First-principles data

orthorhombic ordered GaP0.25As0.75 [Pmm2], same cell size and shape as Al4PAs3 / DFT-PBEsol / calculated minimum direct band gap: 0.436 eV [measured: GaP0.25As0.75 (alloy, F-43m): band gap = 1.72 eV (film, photoluminescence)]
monoclinic LaNbO4, under biaxial strain of -1.5% in the (001) plane / DFT-PBE / calculated minimum direct band gap: 3.773 eV [measured: LaNbO4 (C2/c): optical gap = 4.35 eV (from a fit that allows for excitons, at an unstated temperature, by diffuse reflectance, on a powder)]
trigonal Ge2Si [P3m1], [11-20] axis strained uniaxially by -0.75% / DFT-PBEsol / calculated minimum direct band gap: 0.458 eV
HfWO5 [I4mm], at 8 GPa / DFT-PBE / calculated minimum direct band gap: 1.709 eV
hexagonal InAlO3 [P6_3/mmc] / GW (G₀W₀@PBEsol) / calculated minimum direct band gap: 4.448 eV
tetragonal Pb2HfZrO6 [P4mm], under biaxial strain of +2% in the (100) plane / DFT (LDA) / calculated minimum direct band gap: 2.649 eV
Ga4TeSe3 [P3m1], -2.25% uniaxial strain along [1-100], other dimensions held / HSE06@PBE / calculated minimum direct band gap: 1.132 eV
In2Ga2Se3Te, 2D sheet, strained +1.5% along both in-plane axes / HSE06@PBE / calculated minimum direct band gap: 1.820 eV
rhombohedral ZnSiO3 [R32], [0001] axis strained uniaxially by -3% / HSE06@PBE / calculated minimum direct band gap: 5.877 eV
SnSi7C8 [P3m1], +1.2% biaxial strain in the (0001) plane / r²SCAN+SOC / calculated minimum direct band gap: 2.970 eV
SbSc2BN4 [Cm], at 5 GPa / DFT-PBEsol / calculated minimum direct band gap: 1.393 eV
rhombohedral In6GaAs7 [R3m], under biaxial strain of +1% in the (0001) plane / DFT-PBE (remark: doubtful: the gap is so narrow that the bands may be crossed or inverted) / calculated minimum direct band gap: 0.030 eV
monoclinic BaO6BrCl [Cc], under biaxial strain of +2.4% in the (010) plane / PBE+D3 / calculated minimum direct band gap: 3.990 eV
orthorhombic ordered Sc0.8In0.2N [Immm], under biaxial strain of +1.5% in the (001) plane / WC / calculated minimum direct band gap: 0.823 eV
Ba2ZrTiO6 [P4/mmm], at 6 GPa / DFT-PBEsol / calculated minimum direct band gap: 2.046 eV
tetragonal Bi2O2Se [I4/mmm], -4.5% [001] uniaxial strain, lateral dimensions fixed / mBJ / calculated minimum direct band gap: 1.907 eV
orthorhombic AlIn3Sb2As2 [Cmm2], under an applied pressure of 3 GPa / DFT-HSE06 / calculated minimum direct band gap: 0.823 eV
monoclinic ScCu2AlO4 [P2/m] / PBE+U / calculated minimum direct band gap: 2.474 eV
rhombohedral Bi2TeI [R-3m], -3.6% biaxial strain parallel to (0001), zero out-of-plane strain / HSE06+D3(BJ) (remark: doubtful: the step to a band edge, which was taken from another method's bands, may not hold here) / calculated minimum direct band gap: 0.320 eV
cubic ZnTe, +1.5% biaxial strain parallel to (110), zero out-of-plane strain / HSE06@PBE / calculated minimum direct band gap: 1.999 eV [measured: unstrained ZnTe (sphalerite, F-43m): band gap = 2.2 eV]
ScGaIn2O6 [R3], +1.8% shear strain between [11-20] and [0001] / DFT-PBE / calculated minimum direct band gap: 2.559 eV
tetragonal ordered W0.75Mo0.25O3 [I4mm], under an applied pressure of 12 GPa / HSE06@PBE / calculated minimum direct band gap: 2.049 eV
monoclinic InGaO3, under biaxial strain of -1.5% in the (001) plane / DFT-PBE / calculated minimum direct band gap: 1.873 eV [measured: unstrained InGaO3 (β-Ga2O3 type, C2/m): band gap = 3.3 eV (approximate)]
monoclinic SnCdGe2N4 [Cm] / DFT-r2SCAN / calculated minimum direct band gap: 0.968 eV